Nb on the Ta site (Nb_Ta) in Ta2PdSe6 in C2/m, No. 12 (substituted fraction x = 1/6) was studied in HSEsol, where its density of states within about 0.4 eV of the Fermi level equals 0.112 states/eV per atom.
Within MS0, Mg6GaSn in P4/mmm, No. 123 is found to have a density of states within about 0.4 eV of the Fermi level of 0.368 states/eV per atom.
Within mBEEF, a neutral Bi vacancy (V_Bi) (site 1 of 2) in BaBi4O6Cl2 in I4/mmm, No. 139 (cell size N_atoms = 26) is found to have a density of states within about 0.4 eV of the Fermi level of 0.688 states/eV per atom.
W on the Al site (W_Al) in CsCl-type nickel monoaluminide (substituted fraction x = 1/16) was studied in PBEsol+SOC, where its density of states within about 0.4 eV of the Fermi level equals 0.520 states/eV per atom.
Within MS-PBEl, Ga substituting for Ge (next to 5 Ni and 4 Pt) in PtNi3Ge2 in P4mm (12.5% Ga) is found to have a density of states within about 0.4 eV of the Fermi level of 0.279 states/eV per atom.
Ga on the Si site (Ga_Si) (next to 4 Mo, 2 Si and 4 Ti) in Ti4Mo2Si5 in C2/c, No. 15 (substituted fraction x = 1/20) was studied in HSE06, where its density of states within about 0.4 eV of the Fermi level equals 0.305 states/eV per atom.
Al2PAs in P4/mmm, No. 123 was studied in HSE06, where its density of states within about 0.4 eV of the Fermi level equals 0.267 states/eV per atom.
CoPdNi in P3m1, No. 156 was studied in HSE06 (remark: doubtful: the cell isn't fully relaxed), where its density of states within about 0.4 eV of the Fermi level equals 0.443 states/eV per atom, its spin polarisation near the Fermi level equals -41.49 % and its largest spin moment on one atom equals 2.263 μB.
Within r2SCAN-L, a neutral Mg self-interstitial (Mg_i) in SrMgPd5P2 in P4/mmm, No. 123 (cell size N_atoms = 36) is found to have a density of states within about 0.4 eV of the Fermi level of 0.294 states/eV per atom.
A neutral Ta interstitial in HfZrTaS6 in P312 (27-atom cell) was studied in r2SCAN+rVV10, where its density of states within about 0.4 eV of the Fermi level equals 0.333 states/eV per atom.
Within PBEsol, FeAl in Pm-3m is found to have a density of states within about 0.4 eV of the Fermi level of 1.165 states/eV per atom, a spin polarisation near the Fermi level of -59.45 % and a largest spin moment on one atom of 0.734 μB. Experiment gives it an ordered moment of 0 μB (for Fe).
Within LDA, Sb on the Ru site (Sb_Ru) in ruthenium diboride (RuB2) in Pmmn, No. 59 (25% Sb doping) is found to have a density of states within about 0.4 eV of the Fermi level of 0.347 states/eV per atom.
Within r2SCAN+D3(BJ), a neutral Cu vacancy (V_Cu) in YCu4Ga8 in C2/m, No. 12 (cell size N_atoms = 26) is found to have a density of states within about 0.4 eV of the Fermi level of 0.274 states/eV per atom.
Hf2TiTaN in P4/mmm, No. 123 was studied in SCAN+rVV10, where its density of states within about 0.4 eV of the Fermi level equals 0.676 states/eV per atom.
Within PBEsol, Mn4Ru4Rh4Si3Ge in P-43m is found to have a density of states within about 0.4 eV of the Fermi level of 0.523 states/eV per atom, a spin polarisation near the Fermi level of 87.48 %, a largest spin moment on one atom of 3.297 μB and an energy of mixing from MnRuRhGe and MnRuRhSi in the F-43m structure of 0.354 meV/atom.
Hg on the Ga site (Hg_Ga) in Ti3Cu2Ga in P4/mmm, No. 123 (substituted fraction x = 1/4) was studied in HSE06, where its density of states within about 0.4 eV of the Fermi level equals 0.791 states/eV per atom.
Within r2SCAN, a neutral Si-on-Sn antisite (Si_Sn) in SnGeSi in P-3m1, No. 164 (cell size N_atoms = 24) is found to have a density of states within about 0.4 eV of the Fermi level of 0.162 states/eV per atom.
Within optPBE-vdW, Ag4GaSn in C2/m, No. 12 is found to have a density of states within about 0.4 eV of the Fermi level of 0.296 states/eV per atom.
Ge4Si11C in Cm, No. 8 was studied in LDA, where its density of states within about 0.4 eV of the Fermi level equals 0.066 states/eV per atom.
Within HISS, Cr in Im-3m is found to have a density of states within about 0.4 eV of the Fermi level of 0.361 states/eV per atom.
Within r2SCAN, Sn on the As site (Sn_As) in SrIr2As2 in I4/mmm, No. 139 (substituted fraction x = 1/10) is found to have a density of states within about 0.4 eV of the Fermi level of 0.385 states/eV per atom.
Within r2SCAN, Ti2TaNbAl12 in P4/mmm, No. 123 is found to have a density of states within about 0.4 eV of the Fermi level of 0.289 states/eV per atom.
Within PBEsol, Y3AlS in R-3m, No. 166 is found to have a density of states within about 0.4 eV of the Fermi level of 0.560 states/eV per atom.
Au on the Ni site (Au_Ni) (site 1 of 2) in CaNi4O8 in R-3m, No. 166 (substituted fraction x = 1/8) was studied in PBEsol, where its density of states within about 0.4 eV of the Fermi level equals 0.431 states/eV per atom, its spin polarisation near the Fermi level equals 36.81 %, its net spin moment of the cell equals 4.825 μB and its largest spin moment on one atom equals 1.449 μB.